According to r²SCAN+rVV10, KVOF3 (Cmc21, No. 36) has a largest local moment of 0.73 Bohr magnetons, a magnetic polarization J of 0.00 T and a min(E_non-FM) − E_FM of -26 meV per magnetic atom.

At the r²SCAN level, Be2CoO3 (Cmc21, No. 36) shows a ΔE_f of -2.3 eV atom⁻¹.

At the vdW-DF-cx level, w-boron nitride shows a calculated E_gap of 5.1 eV. In experiments on BN (hexagonal, P63/mmc), the band gap is 6.4 eV (approximate).

According to r²SCAN, Ba3Hf2Ta2O12 (P-4m2) has a calculated lowest direct bandgap of 3.43 eV.

At the HSE level, LiZnNiF6 (Cmm2) shows an E_g (HSE06) of 1.66 eV.

At the GGA-PBE level, MgNiSi2 (Cmcm) shows a calculated density of 4.05 g/cc, a signed distance to the hull of all other phases (positive above) of 33 meV/atom, a cohesive energy of 4.14 eV atom⁻¹ and a density of states at the Fermi energy of 0.30 per eV per atom.

At the r²SCAN level, trisilver tetroxide (Fm-3m, No. 225) shows a calculated density of 5.64 g/cc, a signed distance to the hull of all other phases (positive above) of 183 meV/atom, a cohesive energy of 2.81 eV atom⁻¹ and a density of states at the Fermi energy of 0.61 per eV per atom.

At the r²SCAN+U level, LiNi2O4 (Imma, No. 74) shows a ΔE_f of -1.0 eV atom⁻¹.

According to HSE, LiCrVF6 (P-31c, No. 163) has a calculated E_gap of 2.5 eV.

At the HSEsol level, chalcopyrite copper aluminum selenide shows an average volume per atom of 21 Å³ per atom. Experimentally, it has a volume of 21.54 Å³/atom (diffraction).

At the HSEsol level, MgZn2P2 (P42/nmc, No. 137) shows a ΔE_f of -0.4 eV atom⁻¹.

According to r²SCAN, K2Mn5As4 (P-4m2, No. 115) has a largest local moment of 4.28 Bohr magnetons, a magnetic polarization J of 0.23 T and a min(E_non-FM) − E_FM of -388 meV per magnetic atom.